Simulation summary

1. rhombohedral Ga3AlO6 (R3): PBE volume 9.7 Å³ per atom
2. TiBr3 (R-3): PBE+D3(BJ) volume 26.5 Å³ per atom; vs measured: volume 28.21 Å³/atom (diffraction)
3. monoclinic In3AlO6 (Cm): PBEsol volume 12.1 Å³ per atom
4. orthorhombic Ca2Mg2CdO5 (Immm): MACE-MPA-0 (machine-learned potential) volume 12.2 Å³ per atom
5. trigonal ScGaN2 (P3m1): PET-OMat-S (machine-learned potential) volume 13.2 Å³ per atom
6. vacancy-ordered double perovskite Rb2TeCl6 (Fm-3m): LDA volume 26.8 Å³ per atom; vs measured: volume 29.66 Å³/atom (diffraction)
7. trigonal Sn4TeS3Se4 (P3m1): r²SCAN+D3(BJ) volume 26.1 Å³ per atom
8. parascandolaite (KMgF3): PBE volume 13.2 Å³ per atom; vs measured: volume 12.67 Å³/atom (diffraction)
9. trigonal Si3Ge (P3m1): PBE volume 21.3 Å³ per atom
10. monoclinic Hf3ZrSn4S16 (P2/m): PBEsol volume 22.9 Å³ per atom
11. rhombohedral CSi3 (R3m): MEAM (force field) volume 15.3 Å³ per atom
12. ZrTiO4 (Pc): SevenNet-0 (machine-learned potential) volume 11.3 Å³ per atom
13. monoclinic Co3Ni3Sn4Te2S2 (Cm): PBEsol volume 16.7 Å³ per atom
14. α-Al: LAK volume 15.9 Å³ per atom; vs measured: volume 16.41 Å³/atom (diffraction)
15. tetragonal TaN (I41md): AM05 volume 10.6 Å³ per atom; vs measured: TaN (P6/mmm): volume 11.31 Å³/atom (diffraction)
16. orthorhombic TaW (Cmmm): PET-MAD-S 1.6 (machine-learned potential) volume 16.9 Å³ per atom
17. orthorhombic Mn2CoIrSi2 (Pmc21): PET-OMat-S (machine-learned potential) volume 13.0 Å³ per atom
18. trigonal Au2Cu2In3Sn (P3m1): MACE-MPA-0 (machine-learned potential) volume 21.3 Å³ per atom
19. cubic ZnCd3Te4 (P-43m): bond-order (force field) volume 32.3 Å³ per atom
20. orthorhombic In5P2Sb3 (Imm2): PBEsol volume 30.6 Å³ per atom
21. δ-HfN: LDA volume 11.1 Å³ per atom; vs measured: volume 11.53 Å³/atom (diffraction)
22. tetragonal InAl3P4 (I-42m): PBE volume 22.3 Å³ per atom
23. AuIn4 (Ccce): MACE-MPA-0 (machine-learned potential) volume 25.7 Å³ per atom
24. Ga3Al2As3Sb2 (R3m): PET-OMat-S (machine-learned potential) volume 26.3 Å³ per atom